First-principles data

compound; symmetry; case; method; calculated band-gap energy [eV]; lab value
trigonal B2NP; P3m1; (11-20) in-plane biaxial strain of +3%; LC-ωPBE; 5.80; -
trigonal GeSn2; P3m1; ε = +4.5% along [0001], all other strain components zero; r²SCAN; 0.00; -
ZnTl2SnAs4; I-42m; on the lattice of ZnIn2SnAs4; HSE06; 0.00; -
monoclinic AgAuK2S2; C2/m; -; DD-RSH-CAM; 3.46; -
orthorhombic ZnHgBeS3; Imm2; (100) in-plane biaxial strain of -0.75%; LDA; 1.10; -
rocksalt InN; -; +6.75% shear deformation between [110] and [001]; LDA; 0.00; unstrained InN (P63mc): band gap = 0.7 eV (300 K, direct)
tetragonal AgSr2LiO4; P4/mmm; uniaxial strain ε = +3% along [001]; TASK; 1.43; -
orthorhombic VTiGe4; F222; -; HISS; 0.00; -
orthorhombic ZnCu2SiSe2Te2; Fmm2; uniaxial strain ε = +2% along [001]; HISS; 1.37; -
cubic LaMg2Ca; Fm-3m; -; HSE06; 0.00; -
orthorhombic AlIn2ScN4; Amm2; P = 5 GPa; PBEsol; 1.41; -
cubic TaKO3; -; +5.4% shear deformation between [001] and [110]; DD-RSH-CAM; 4.47; unstrained TaKO3 (Pm-3m): band gap = 3.6 eV (powder, diffuse reflectance absorption spectroscopy)
2H-CuAlO2; P63/mmc; -; r²SCAN; 2.26; -
AlB2As3; Imm2; -; HSE06; 1.15; -
pyrite-type GeN2; Pa-3; P = 15 GPa; HSE06; 4.43; -
HgZn2CdTe4; Pm; -; r²SCAN; 0.86; -